KCaCO3F (P-6m2); GLLB-SC; computed VBM–CBM gap 8.7 eV
ordered RbSn2Cl2.5Br2.5 (Cm); PBE; mean nearest-neighbour (NN) distance of rubidium for a coordination number of 10 3.672 Å
Al6Re (Cmcm), tin at the aluminum position (SnAl) (site 2 of 3), 1 in 24; PBE; substitution energy E_sub 1.1 eV
Ge3Si3C2 (P3m1), neutral Ge vacancy (next to 1 C), 32-atom cell, from the pure elements; PBEsol; formation enthalpy -0.9 eV
MoReS4 (Pm); PBE+D3(BJ); ΔH_f -0.7 eV/atom
IrAsI (P3m1), sheet, 4 layers; PBE (remark: doubtful); work function φ 4.4 eV
RuNi (P4/mmm), (101) surface, 8.5 Å film; BLYP (remark: doubtful: it includes the strain energy of another functional's geometry); specific surface energy 1.6 J/m²
(100) disilver sulfide surface (Cmcm), 7.0 Å film; LDA; electron affinity (EA) 4.7 eV [experiment: Ag2S (P21/c): electron affinity 3.66 eV]
Ru2TaTi (P4/mmm); WC; near-Fermi-level density of states (DOS, window half-width ≈ 0.2 eV) 0.913 states/eV per atom; average Fermi velocity 2.946 10⁵ m/s
ZrNi4As2 (P42/mnm), (001) surface, 9.3 Å film; WC; near-Fermi-level density of states (DOS, window half-width ≈ 0.2 eV) 0.824 states/eV per atom
ordered Cs0.5Rb0.5GeBr3 (Pm), neutral germanium interstitial (Ge_i), 30-atom cell; r²SCAN+rVV10; computed largest gap near E_F 1.978 eV; computed energy gap between occupied and unoccupied states 1.978 eV
ordered Ta0.5Nb0.5P (Pc); PBE (remark: doubtful: it includes the strain energy of another functional's geometry); ΔH_mix relative to NbP (I41md) and TaP (I41md) -1.143 meV atom⁻¹
BrPZn2 (R3m); LDA; bulk elastic modulus 43 GPa
Cu3FeSb2 (P4mm); PBE; unit cell dimension a 3.964 Å; c lattice constant 6.295 Å; ρ_calc 8.225 g cm⁻³; mean NN distance 2.621 Å; mean nearest-neighbour (NN) distance of iron for a coordination number of 9 2.711 Å
(001) FeB-type hafnium monosilicide surface, 10.5 Å film; PBE; mean NN distance 2.565 Å; vertical distance between the film's topmost and bottommost nuclei 9.513 Å; closest atom–atom distance 2.425 Å
(010) O4TiV surface (Cmmm), 6.5 Å film; LDA (remark: doubtful: it includes the strain energy of another functional's geometry); specific surface energy 0.7 J/m²
(001) B1 hafnium(III) nitride surface, 11.4 Å film; PBE; computed VBM–CBM gap 0.0 eV [experiment: bulk HfN (Fm-3m): band gap 0 eV (a metal, no gap)]
(010) lanthanum nickel dicarbide surface (Amm2), 9.1 Å film; vdW-DF-cx; work function φ 3.1 eV
(11-20) GePb surface (P3m1), 7.8 Å film; PBEsol; specific surface energy 0.4 J/m²
thortveitite (scandium pyrosilicate) (C2/m); HSE06; computed VBM–CBM gap 6.5 eV
ordered Sn0.5Ge0.25Si0.25O2 (Cmm2), neutral oxygen monovacancy (VO) (site 3 of 4), 24-atom cell, from the pure elements; PBE (remark: doubtful: it includes the strain energy of another functional's geometry); formation enthalpy 3.3 eV
ZrSnS2Se2, sheet; PBEsol; unit cell dimension a 3.671 Å; b 6.552 Å; mean NN distance 2.570 Å; vertical distance between the top and bottom atoms 3.099 Å; mean nearest-neighbour (NN) distance of selenium for a coordination number of 3 2.711 Å
Al3PAs2 (Cc), neutral Al vacancy (site 2 of 3), 36-atom cell, from the pure elements; PBE+D3(BJ) (remark: doubtful: it includes the strain energy of another functional's geometry); formation enthalpy 4.4 eV
chalcopyrite CGSe; PBEsol; unit cell dimension a 5.575 Å; c lattice constant 11.08 Å; ρ_calc 5.617 g cm⁻³; mean NN distance 2.397 Å; closest atom–atom distance 2.385 Å [experiment: a = 5.614, c = 11.03 Å (chalcopyrite, 298 K), density 5.56 g/cm³ (chalcopyrite)]